HSE06 run on ordered Hf0.875Ti0.125O2 (space group P-1) finished: theoretical band gap = 4.7 eV
Boltzmann equation in PET-MAD, on a structure that the potential relaxed and DFT didn't run on CaCo2O4 (space group P2_1/m), temperature: 300 finished: relative coherence contribution to the lattice thermal conductivity at 300 K (BTE, machine-learned potential) = 1.19 %, four-phonon scattering fraction for heat-carrying phonons at 300 K (BTE, MLIP) = 3.7 %, phonon mean free path at 50% cumulative lattice thermal conductivity at 300 K (BTE, machine-learning potential) = 43.3 nm, lattice thermal conductivity along the a axis at 300 K from the Boltzmann transport equation with a machine learning interatomic potential = 34.75 W/mK, MLIP-based phonon thermal conductivity in the b direction at 300 K from Boltzmann transport theory = 32.18 W/mK, κL,c(300 K) from MLIP + phonon BTE = 14.43 W/mK
r2SCAN with independent particles and HSE06's gap, at long wavelengths run on GaN3 (space group I4/mcm) finished: long-wavelength birefringence in the independent-particle approximation = 0.362, zero-frequency IPA refractive index n(0) = 2.42
r2SCAN+rVV10 run on HgGeS (space group Cmc2_1) finished: density = 6.79 g/cc, energy above the convex hull of competing phases = 76 meV per atom, cohesive energy = 2.73 eV/atom
r²SCAN run on HgInO2 (space group R-3m) finished: total magnetic moment per atom = 0.0 Bohr magnetons per atom
HSE06+D3 run on ZnGa4Se5 (space group P-3m1) finished: theoretical band gap = 1.6 eV
r2SCAN+rVV10 run on NbRhGe (space group F-43m) finished: formation energy per atom = -0.7 eV/atom
r²SCAN run on Ba2ZrPoO6 (space group Fm-3m) finished: cell volume per atom = 16 A^3/atom
r²SCAN run on PbTi2SnW2O12 (space group C2) finished: total magnetic moment per atom = 0.0 Bohr magnetons per atom
r²SCAN run on LiCuSi (space group P6_3/mmc) finished: formation energy per atom = -0.2 eV/atom
r²SCAN run on La2SiP2S2 (space group Imma) finished: total magnetic moment per atom = 0.0 Bohr magnetons per atom
r²SCAN run on C11b NbSi2 (space group I4/mmm) finished: cell volume per atom = 15 A^3/atom; vs experimental value: NbSi2 (P6222): volume = 14.60 Å³/atom (diffraction)
r2SCAN, from the Fermi surface run on Cu11Zn4GeSe16 (space group R3m) finished: mean plasma frequency = 2.01 eV
r²SCAN run on Sr2Tl(0001) (space group P-62m) finished: surface energy per unit area = 0.4 J m-2
r2SCAN+rVV10 run on Ir2Si3S3 (space group R-3) finished: theoretical band gap = 1.3 eV
HSE06 run on ZnGa2GeN4 (space group Pmn21), temperature: 300 finished: phonon thermal conductivity along c at 300 K from Boltzmann transport calculations with the HSE06 hybrid functional = 97.81 W/mK